crystal & space group & observed & method & cell volume per atom [Å^3/atom] \\
\hline
Ca3Mg9Al8Si12O48 & C2 & - & r²SCAN & 9.7 \\
monoclinic Zn$_{4}$Ti$_{5}$SnO$_{16}$ & #8 & - & r2SCANh & 11.0 \\
monoclinic Nd$_{2}$Ta$_{2}$O$_{7}$Cl$_{2}$ & #12 & - & r²SCAN & 14.7 \\
triclinic Cu$_{11}$V$_{6}$O$_{26}$ & #2 & volume = 11.49 Å³/atom (diffraction) & r2SCAN+U+rVV10 & 11.2 \\
orthorhombic Fe$_{5}$Ga$_{3}$ & #65 & - & r2SCAN+rVV10 & 12.6 \\
RhAs3 & Im-3 & volume = 18.86 Å³/atom (diffraction) & r²SCAN & 19.2 \\
monoclinic Ag$_{13}$Ga$_{5}$ & #6 & - & r²SCAN & 16.8 \\
monoclinic LiGaGe$_{2}$Se$_{6}$ & #9 & - & r²SCAN & 27.1 \\
monoclinic LiAsSe$_{2}$ & #9 & volume = 21.74 Å³/atom (100 K, diffraction) & r²SCAN & 22.8 \\
Y8Ti4Sn3SiO28 & P2/m & - & r2SCANh & 11.8 \\
B20 RuSi & - & - & r²SCAN & 13.0 \\
tetragonal KLiO & #129 & - & r2SCAN+rVV10 & 12.7 \\
tetragonal VZnAl$_{2}$ & #123 & - & r²SCAN & 14.4 \\
tetragonal ZrCuSn$_{2}$ & #129 & - & r²SCAN & 20.1 \\
cubic Ca$_{2}$Sb$_{2}$O$_{7}$ & #227 & volume = 12.27 Å³/atom (diffraction) & r2SCAN+rVV10 & 12.5 \\
CoRu7 & P-6m2 & - & r²SCAN & 13.2 \\